Computed values

Crystal; Space group; System; Method; Remark; Result; experimental value
fcc calcium; Fm-3m; -; DFT (PBE); -; "isotropic Poisson ratio (VRH) 0.280; longitudinal wave velocity of the polycrystalline aggregate 4.306 km/s; transverse acoustic velocity v_T in polycrystalline form 2.381 km/s; elastic Debye temperature θ_D 226.9 K"; Poisson's ratio 0.31 (fcc, polycrystal), longitudinal speed of sound 4180 m/s, or 4.18 km/s (fcc (A1), 348 K), transverse speed of sound 2.49 km/s, Debye temperature 230 K (fcc, low-temperature value)
V12CdHgGe2; Fm-3; -; DFT (PBE); -; E_form -0.08 eV per atom; -
monoclinic Sn2GeCSi8; Cm; -; DFT (PBE); doubtful: it includes the strain energy of another functional's geometry; E_form 0.33 eV per atom; -
cubic strontium hydride (111); Fm-3m; 10.2 Å film; PBE+D4; -; E_surf 0.43 J/m²; -
AuCu3-type YSn3; Pm-3m; (111) surface, 10.7 Å film; DFT (PBEsol); -; E_surf 0.51 J/m²; -
monoclinic BiSbN2F2; C2/c; two-dimensional (2D) nanosheet, 2 layers; DFT-LDA; -; calculated electronic band gap 1.71 eV; -
tetragonal Li4SrSe2Br2; P4/mmm; Sb-for-Se substitution (SbSe), 1 in 8; DFT-LDA; doubtful: it includes the strain energy of another functional's geometry; substitution energy E_sub 3.46 eV; -
ScInN2; P4/mmm; Se substituting for N (next to 2 In and 4 Sc), 1 in 16; AM05; doubtful: it includes the strain energy of another functional's geometry; substitution energy E_sub 2.23 eV; -
tetragonal CoCu2 (001); I4/mmm; 22.5 Å film; MEAM (force field); -; E_surf 1.39 J/m²; -
rhombohedral ordered Ga0.8Al0.2P; R3m; -; DFT-LDA; -; calculated electronic band gap 1.45 eV; -
CsCl-type ScCd (110); -; 12.3 Å film; WC; -; density of states N(E) averaged over approximately E_F ± 0.2 eV 1.217 states/eV per atom; -
orthorhombic ordered Sc0.6Al0.4N (001); Immm; 15.2 Å film; SCAN; -; E_vac − E_CBM 2.22 eV; -
trigonal ordered SnS1.5Te0.5; P3m1; neutral Te-on-Sn antisite defect (TeSn) (next to 3 S and 3 Te), 24-atom cell, from the pure elements; LAK; doubtful: it includes the strain energy of another functional's geometry; formation energy 1.18 eV; -
hexagonal ReSTe; P63mc; two-dimensional (2D) nanosheet, 2 layers; PBE+D3(BJ); -; cleaving energy 0.72 J/m²; -
orthorhombic ordered Hf0.25Zr0.75N; Cmmm; P-for-N substitution (PN) (next to 2 Hf and 4 Zr), 25% P; DFT (PBEsol); -; density of states N(E) averaged over approximately E_F ± 0.4 eV 0.318 states/eV per atom; -
orthorhombic titanium dioxide (010); Pnma; 9.4 Å film; LAK; -; calculated electronic band gap 3.46 eV; bulk TiO2 (anatase, I41/amd): band gap 3.2 eV
galena (PbS); Fm-3m; (001) surface, 17.7 Å film; PET-MAD-S 1.6 (machine-learned potential); -; E_surf 0.17 J/m²; -
triclinic Zr3Se2S4; P-1; two-dimensional (2D) nanosheet, 1 layer; r2SCAN+rVV10; -; E_vac − E_CBM 5.22 eV; -
C14 zirconium dialuminide (10-10); -; 13.7 Å film; PET-MAD-S 1.6 (machine-learned potential); -; E_surf 1.83 J/m²; -
tetragonal ordered Hf0.5Zr0.5GeO4; I-4m2; -; DFT (PBEsol); -; "a-axis lattice constant 6.677 Å; unit-cell parameter c 6.253 Å; ρ_calc 6.468 g/cc; mean distance to the closest neighbouring atom 1.811 Å; mean separation ⟨d⟩ between germanium and its 4 closest neighbors 1.750 Å"; -
monoclinic Ta2Nb4C3; Cm; Sn-for-Ta substitution (SnTa) (site 2 of 2), 1 in 6; r2SCAN+SOC; doubtful: it includes the strain energy of another functional's geometry; substitution energy E_sub 3.01 eV; -
WMoSi4; C2/m; (100) surface, 7.8 Å film; DFT (PBE); -; workfunction 4.44 eV; -
trigonal Sn2SiGe3; P3m1; Sb-for-Ge substitution (SbGe) (next to 1 Si and 3 Sn), 1 in 12; DFT-LDA; -; substitution energy E_sub 0.68 eV; -
tetragonal Cu2As; P4/nmm; P-for-As substitution (PAs), 12.5% P; DFT (PBEsol); -; density of states N(E) averaged over approximately E_F ± 0.4 eV 0.302 states/eV per atom; -